| Compound | Symmetry | Case | observed | Method | Remark | top zone-centre optical mode [cm-1] |
|---|---|---|---|---|---|---|
| tetragonal CoMg | P4/mmm | - | - | HSE | without LO-TO splitting | 272 |
| trigonal SiGe | P3m1 | - | Si0.5Ge0.5 (diamond-type random alloy, Fd-3m): highest zone-centre phonon = 490 cm⁻¹ (film, 300 K, Raman scattering) | GFN1-xTB (tight binding) | without LO-TO splitting | 333 |
| LiSi2P3 | Imm2 | - | - | SevenNet-l3i5 (machine-learned potential) | without LO-TO splitting | 489 |
| D022 Ni$_3$V | - | - | - | HSE | without LO-TO splitting | 286 |
| tetragonal MoTaSi$_2$As$_2$ | P4mm | - | - | PET-OMAD-S (machine-learned potential) | without LO-TO splitting | 431 |
| trigonal Al$_3$N$_2$P | P3m1 | - | - | SevenNet-0 (machine-learned potential) | without LO-TO splitting | 719 |
| monoclinic TlAuBr$_4$ | C2/m | -2.25% biaxial strain in the (010) plane | - | r2SCAN+rVV10 | without LO-TO splitting | 243 |
| rhombohedral rhenium diboride | R$\bar{3}$m | - | - | HSE | without LO-TO splitting | 900 |